Computed values

Calculations on hexagonal gallium(II) telluride (P6<sub>3</sub>/mmc, no. 194) with PBE+D3(BJ) yield a cell volume per atom of 30.0 Å³ per atom. Experimentally, GaTe (C2/m) has a volume of 29.94 Å³/atom (diffraction). With GGA-PBE, we obtain for orthorhombic O6 Si2 Sn1 (C222, no. 21) (under an applied pressure of 12 GPa) a cell volume per atom of 11.9 Å³ per atom. With PET-OMat-S (machine-learned potential), we obtain for rhombohedral Ni<sub>3</sub>Pb<sub>2</sub> intermetallic (R-3m, no. 166) a cell volume per atom of 17.1 Å³ per atom. With GGA-PBEsol, we obtain for IrNiSi2 (Pmn21) (+3% biaxial strain in the (001) plane) a cell volume per atom of 13.6 Å³ per atom. With PBE+D3, we obtain for monoclinic HgAl<sub>5</sub> intermetallic (P2/m, no. 10) a cell volume per atom of 17.4 Å³ per atom. With GGA-PBEsol, we obtain for tetragonal ordered In<sub>0.75</sub>Ga<sub>0.25</sub>P (I-42m, no. 121) a cell volume per atom of 19.3 Å³ per atom. With PET-OMat-S (machine-learned potential), we obtain for monoclinic Ta<sub>2</sub>NbWO<sub>8</sub> (tantalum niobium tungsten oxide) (C2/m, no. 12) ((001) in-plane biaxial strain of -1.2%) a cell volume per atom of 12.2 Å³ per atom. Calculations on rhombohedral ordered Mg<sub>0.5</sub>Cd<sub>0.5</sub>Se (R3m, no. 160) ((10-10) in-plane biaxial strain of -0.5%) with GGA-PBE yield a cell volume per atom of 28.2 Å³ per atom. Calculations on monoclinic CaSn<sub>2</sub>CdO<sub>4</sub> (calcium tin cadmium oxide) (Pm, no. 6) with LDA yield a cell volume per atom of 17.4 Å³ per atom. With PET-OMat-S (machine-learned potential), we obtain for monoclinic CoPdSi<sub>2</sub> (cobalt palladium silicide) (P2<sub>1</sub>, no. 4) a cell volume per atom of 12.6 Å³ per atom. Calculations on GeSi7 (R3m) (-2% biaxial strain in the (0001) plane) with LDA yield a cell volume per atom of 19.5 Å³ per atom. Calculations on hexagonal zinc(II) sulfide (P6<sub>3</sub>mc, no. 186) ((0001) in-plane biaxial strain of +1.6%) with PET-MAD-S 1.6 (machine-learned potential) yield a cell volume per atom of 20.0 Å³ per atom. In the lab, unstrained ZnS (10-layer polytype, P63mc) shows a volume of 19.76 Å³/atom (diffraction). With rigid-ion Morse (force field), we obtain for ferroelectric orthorhombic zirconium oxide a cell volume per atom of 11.4 Å³ per atom. Experiment gives it a volume of 11.28 Å³/atom (diffraction). With LDA, we obtain for orthorhombic ReBiO<sub>4</sub> (rhenium bismuth oxide) (Cmcm, no. 63) (uniaxially strained by -1% along [001]) a cell volume per atom of 13.0 Å³ per atom. In experiments on unstrained ReBiO4 (Cmcm), the volume is 13.20 Å³/atom (diffraction). With RPBE, we obtain for In3AlP4 (I212121) a cell volume per atom of 25.7 Å³ per atom. Calculations on WMoSe3Te (P3m1) (-3.6% biaxial strain in the (0001) plane) with PET-OMAD-S+D3(BJ) (machine-learned potential) yield a cell volume per atom of 18.8 Å³ per atom.